DFT results

[LAK] GeSiO4 (P21), F_i (q = 0) center, periodic cell with 24 atoms: net magnetic moment of the simulation cell (spin only) = 1 μB, max. atomic spin moment ms = 0.593 μB
[DFT (r2SCAN)] Mo2CrN3 (P-6m2): electronic density of states near the Fermi level (within about 0.4 eV) = 0.653 states/eV per atom
[DFT (LDA)] (110)-oriented zincblende gallium monophosphide surface (F-43m), 11.7 Å thin film: ionisation energy = 5.42 eV [measured: ionisation energy 5.95 eV ((110) face)]
[PET-OMat-S (machine-learned potential)] ScIn3Al2N6 (Cm): compression modulus = 141 GPa
[PET-MAD-S 1.6 (machine-learned potential)] RuCuAl4 (P4/mmm), Ru_Cu (q = 0) center, 24 atoms per supercell, pure elements as reference: energy of formation = -1.76 eV
[DFT-PBEsol] disilicon carbide (Si2C) (Imm2), (100)-oriented surface, 4.8 Å thin film: calculated Eg = 0.00 eV
[PET-OMat-S (machine-learned potential)] LiAg2 (P-3m1), Ga_Li center, substituted fraction x = 1/9: ΔE_sub = -0.13 eV
[GFN1-xTB (tight binding)] GaAlP2 (P-4m2): elastic stiffness coefficient c44 = 47.47 GPa, Poisson's ratio νH in the Hill approximation = 0.271, longitudinal sound velocity vl (polycrystalline) = 6.298 km/s, S-wave velocity of the polycrystalline material = 3.531 km/s, Debye temperature from elastic wave velocities = 418.1 K
[HSE06@PBE] silicon(IV) oxide (SiO2) (I41/amd): calculated Eg = 8.17 eV [measured: SiO2 (amorphous): band gap 8.9 eV (approximate)]
[revTPSS] Ta10Ge3Si3 (Fmm2): electronic density of states near the Fermi level (within about 0.4 eV) = 0.369 states/eV per atom
[DFT-PBEsol] InGaAl2O6 (Cm), Va_Al (q = 0) center (6-fold site), periodic cell with 30 atoms: net magnetic moment of the simulation cell (spin only) = 2.999 μB, max. atomic spin moment ms = 0.543 μB
[BLYP] Ta2NbN3 (Pmc21), B_i (q = 0) center, 24 atoms per supercell, pure elements as reference (remark: doubtful: it includes the strain energy of another functional's geometry): energy of formation = 4.91 eV
[DFT-PBEsol] ZnAl2 (P-3m1), Ga substituting for Al, under -3% of biaxial strain in the (0001) plane ({111} on the underlying cubic axes), 5.56% Ga: electronic density of states near the Fermi level (within about 0.4 eV) = 0.320 states/eV per atom
[SevenNet-0+D3(BJ) (machine-learned potential)] MgZr2O5 (Cmcm): volume = 13.7 A^3/atom
[PBE+D3(BJ)] HfTaSe4 (P2/m), sheet, 2 layers: electronic density of states near the Fermi level (within about 0.2 eV) = 0.369 states/eV per atom
[DFT-PBE] (10-10)-oriented InSn surface (P63/mmc), 4.0 Å thin film: surface formation energy = 0.38 J/m2
[DFT-PBE] SnSi3 (P-6m2), In_Si center (next to 4 Si), substituted fraction x = 1/24 (remark: doubtful: the k-mesh, or the interpolation on it, may be too coarse): electronic density of states near the Fermi level (within about 0.4 eV) = 0.107 states/eV per atom
[DFT (r2SCAN)] nickel monoaluminide (NiAl) (R-3m), Va_Al (q = 0) center, +1.6% biaxial strain in the (0001) plane (cubic {111}), 32-atom supercell: electronic density of states near the Fermi level (within about 0.4 eV) = 0.504 states/eV per atom
[DFT-PBE] TaMoCN (R3m), Ge substituting for C, 1 in 7: electronic density of states near the Fermi level (within about 0.4 eV) = 0.387 states/eV per atom
[r²SCAN+D3(BJ)] W2Mo2Se3Te5 (Pm), Sb_Te center (site 3 of 5), doped with 10% antimony: lattice parameter a = 6.161 Å, b-axis length = 3.406 Å, cell length c = 13.57 Å, ⟨d⟩ from the doped site to its 3 NNs = 2.739 Å, per-atom volume change ΔV/V0 = -1.200 %
[PET-OMat-S (machine-learned potential)] (010)-oriented PtNiGeSi surface (P21/m), 3.5 Å thin film: surface formation energy = 0.95 J/m2
[PBE+rVV10L] (10-10)-oriented 6H-zinc(II) sulfide surface (P63mc), 10.9 Å thin film: ionisation energy = 5.14 eV [measured: ZnS (phase not stated): ionisation energy 7.5 eV]
[optB86b-vdW] (11-20)-oriented layered lithium cobaltate surface (R-3m), 4.2 Å thin film: workfunction = 4.59 eV [measured: LiCoO2 (R-3m): work function 4.36 eV (p-type)]
[DFT (LDA)] MgZnO2 (R-3m), neutral O vacancy, 28-atom cell, from the pure elements (remark: doubtful: it includes the strain energy of another functional's geometry): energy of formation = 5.71 eV